Calculated properties

Stillinger-Weber (force field) predicts that ZnTe (+2.4% uniaxial strain along [110]) has a volume per atom of 28.6 Å^3/atom. In experiments on unstrained ZnTe (F-43m), the volume is 28.22 Å³/atom (diffraction).
r²SCAN gives Zn2MgO3 (#119) (at 2 GPa) a volume per atom of 11.7 Å^3/atom.